Simulation summary

Calculations on SrBaSb<sub>4</sub>O<sub>12</sub> in P2/m (uniaxial strain ∥ [100]: +0.75%) with vdW-DF2 yield a computed band gap of 2.81 eV. Calculations on NbTaO<sub>5</sub> in Pm with HSE06@PBE yield a computed E<sub>g</sub>^dir of 4.276 eV. Calculations on ScB<sub>3</sub>N<sub>4</sub> in Imm2 (in the AlB<sub>3</sub>N<sub>4</sub> lattice) with PBE+D3(BJ) yield a density of electronic states g(E) within roughly 0.2 eV on either side of the Fermi level of 0.132 states/eV per atom. With PBEsol, we obtain for WTa<sub>2</sub>Si<sub>3</sub> in Cmcm a density of electronic states g(E) within roughly 0.4 eV on either side of the Fermi level of 0.596 states/eV per atom. With PET-MAD-S 1.6 (machine-learned potential), we obtain for ordered Si<sub>1.5</sub>Ge<sub>0.5</sub>C in I-4m2 a formation energy per atom of 0.11 eV/atom. Calculations on SnHfMg<sub>4</sub>O<sub>8</sub> in C2/m with MACE-MPA-0 (machine-learned potential) yield a bulk modulus K of 137 GPa. Calculations on Sc2O3 in P-3m1 (+1.2% uniaxial strain along [11-20]) with PET-MAD-S 1.6 (machine-learned potential) yield a strain-induced change in total energy of 0.108 meV per atom and a uniaxial stress (tension positive) of 0.323 GPa. Calculations on Ta in Im-3m with PBE yield a density of electronic states g(E) within roughly 0.2 eV on either side of the Fermi level of 1.347 states/eV per atom and a mean Fermi velocity ⟨v<sub>F</sub>⟩ of 5.883 10⁵ m/s. With PBEsol, we obtain for ordered Si<sub>0.5</sub>Sn<sub>0.5</sub> in P6<sub>3</sub>mc an elastic tensor component C<sub>44</sub> of 30.65 GPa, a Poisson's ratio (Voigt–Reuss–Hill average) of 0.244, an empirically estimated Vickers hardness of 5.809 GPa, an aggregate compressional wave velocity V<sub>P</sub> of 5.004 km s⁻¹, a transverse wave speed c<sub>T</sub> in a polycrystalline solid of 2.912 km s⁻¹ and a θ<sub>D</sub> from elastic constants of 321.1 K. With PBE, we obtain for a two-dimensional (2D) nanosheet of GeTaVS<sub>6</sub> (uniaxial strain ε<sub>yy</sub> = +3%, y in-plane and ⊥ shortest lattice vector) a strain-induced change in total energy of 6.146 meV per atom and a σ<sub>2D</sub> (uniaxial, tensile positive) of 1.878 N/m. Calculations on NbHfN<sub>2</sub> in P4/mmm with PBEsol yield a density of electronic states g(E) within roughly 0.2 eV on either side of the Fermi level of 0.422 states/eV per atom, a Hill-averaged shear modulus G<sub>H</sub> of 163.3 GPa, a Hill-averaged Young's modulus of 416.9 GPa, an elastic tensor component C<sub>11</sub> of 520.6 GPa, an elastic tensor component C<sub>12</sub> of 293.4 GPa and an elastic tensor component C<sub>13</sub> of 124.6 GPa. As measured, TaLiO3 (R3c) has an optical gap of 4.64 eV (single crystal, optical absorption). With LDA, we obtain for ferroelectric TaLiO<sub>3</sub> in R3c a computed band gap of 3.73 eV. Calculations on Ru<sub>3</sub>W<sub>2</sub> in R-3m with PBE yield a density of electronic states g(E) within roughly 0.2 eV on either side of the Fermi level of 1.191 states/eV per atom. With HSE06@PBE, we obtain for SnSi<sub>2</sub>O<sub>6</sub> in C222 ((100)-plane biaxial strain: +1.5%) a computed E<sub>g</sub>^dir of 4.849 eV. With PBEsol, we obtain for anatase HfO<sub>2</sub> ((001)-plane biaxial strain: -0.5%) (remark: doubtful) a hole eff. mass (directional harmonic avg.) of 1.101 m₀. With r2SCAN, we obtain for ZnMg<sub>2</sub>O<sub>3</sub> in P-3m1 (uniaxial strain ∥ [0001]: -3.6%) (remark: without LO-TO splitting) a top zone-centre optical mode of 645 cm-1. Calculations on Ca2ZrSnO6 in P4/mmm with WC yield a computed E<sub>g</sub>^dir of 2.817 eV. Calculations on BaPbZr2O6 in Pmm2 (+2% biaxial strain in the (001) plane) with LAK yield a strain-induced change in total energy of 9.245 meV per atom and an average of the two in-plane principal stresses (tension taken as positive) of 5.048 GPa. Calculations on ordered Ge<sub>0.5</sub>Si<sub>0.5</sub>O<sub>2</sub> in I4<sub>1</sub>md (uniaxial strain ∥ [001]: +2.25%) with PBEsol yield a conduction-band effective mass of 0.32 m₀. Calculations on B<sub>2</sub>Te<sub>5</sub> in I4/m with PBEsol yield a lowest ω<sub>opt</sub>(Γ) (< 0 if imaginary) of 85.20 cm-1. As measured, LiCrO2 (R-3m) has an ordered moment of 2.68 μB (for Cr, neutron diffraction). Calculations on LiCrO2 in C2/m with PBEsol yield a hole eff. mass (directional harmonic avg.) of 2.187 m₀ and a largest on-site spin moment of 2.607 μB. Calculations on NaMnH3 in Pm-3m (+1.5% biaxial strain in the (111) plane, other dimensions held) with MS2 (remark: not the ground state) yield a largest on-site spin moment of 4.014 μB. With PBE+D3(BJ), we obtain for ordered W<sub>0.25</sub>Mo<sub>0.75</sub>S<sub>2</sub> in Cm (uniaxial strain ∥ [010]: -2%) a strain-induced change in total energy of 5.240 meV per atom and a uniaxial stress (tension positive) of -4.817 GPa. With MACE-MPA-0 (machine-learned potential), we obtain for Ru2GeSi in P21 (+1.6% uniaxial strain along [010], other dimensions held) a strain-induced change in total energy of 2.657 meV per atom and a uniaxial stress (tension positive) of 3.731 GPa.